First-principles data

1. Bi2IrO7 in C2/m: r2SCAN+rVV10 ρ 8.89 g/cm3, formation energy with respect to competing phases 29 meV/atom, atomization energy per atom 4.26 eV per atom, N(EF) 0.16 per eV per atom
2. GaZr2MoN5 in P2_1/c: r2SCAN formation energy from the elements -1.15 eV per atom
3. NbVO5 in P4/n: HSE06 calculated bandgap 3.23 eV
4. YTiGe in Pnma: PBEsol V/N 20.3 Å³ per atom; vs experiment: YTiGe (P4/nmm): volume = 20.85 Å³/atom (diffraction)
5. ordered Ba0.5Sr0.5HfN2 in Cmc2_1: r2SCAN ρ 6.81 g/cm3, formation energy with respect to competing phases 199 meV/atom, atomization energy per atom 5.86 eV per atom
6. Ti2GeO2 in Pmmn: r2SCAN V/N 11.7 Å³ per atom
7. Ba3Zn3Bi4 in C2/c: r2SCAN calculated direct gap Eg^dir 0.21 eV
8. Ti6Co2AuC6 in Cmme: r2SCAN (remark: the magnetic order is undecided) net magnetic moment μ 0.00 μ_B/atom
9. ordered Ag3AuTe1.5S0.5 in R32: r2SCAN+rVV10 shear modulus 14 GPa, modulus of elasticity in tension 38 GPa
10. Ti4O3N2 in Pmmm: r2SCAN formation energy from the elements -2.62 eV per atom
11. K3DyF6 in P-3m1: r2SCAN ρ 3.82 g/cm3, formation energy with respect to competing phases 38 meV/atom
12. low-temperature Mn4Al11: r2SCAN shear modulus 79 GPa, modulus of elasticity in tension 185 GPa
13. tetragonal MnV2O4 in I4_1/amd: HSE06 calculated bandgap 2.80 eV
14. Ti2RhCu2Ge2Si2 in Pnma, treated as non-magnetic: r2SCAN formation energy from the elements -0.37 eV per atom
15. AuTaSe in C2/m: r2SCAN+rVV10 formation energy from the elements -0.49 eV per atom
16. Pt2CrTiO6 in Cmmm: r2SCAN+U net magnetic moment μ 0.20 μ_B/atom
17. phosphorus triiodide in P6_3: r2SCAN ρ 3.91 g/cm3, formation energy with respect to competing phases 13 meV/atom, atomization energy per atom 1.87 eV per atom; vs experiment: density = 4.18 g/cm³ (hexagonal, X-ray density)
18. CdSn2As in P-3m1, start: HSE06: G₀W₀@HSE06 with spin-orbit coupling G0W0 class margin 0.18 eV
19. FeTa2Te6 in P-1: r2SCAN+rVV10 V/N 28.4 Å³ per atom
20. CaNi4P2 in P42/mnm, (100) surface, no spin: r2SCAN surface energy γ 1.60 J/m²
21. SrTi3O4 in P-3m1: r2SCAN+U largest site-resolved magnetic moment 0.99 μB, spontaneous magnetization 0.00 T, absolute spin polarisation at the Fermi level 0.00 %, lowest energy among non-FM spin configurations, referenced to FM -88 meV per magnetic atom
22. MgCo in P4/nmm: r2SCAN ρ 4.47 g/cm3, formation energy with respect to competing phases 76 meV/atom, atomization energy per atom 3.14 eV per atom, N(EF) 0.59 per eV per atom
23. Cu5RuO4 in C2/m: r2SCAN (remark: the magnetic order is undecided) net magnetic moment μ 0.00 μ_B/atom
24. MnO(OH)·H2O in P1: r2SCAN+U calculated direct gap Eg^dir 1.06 eV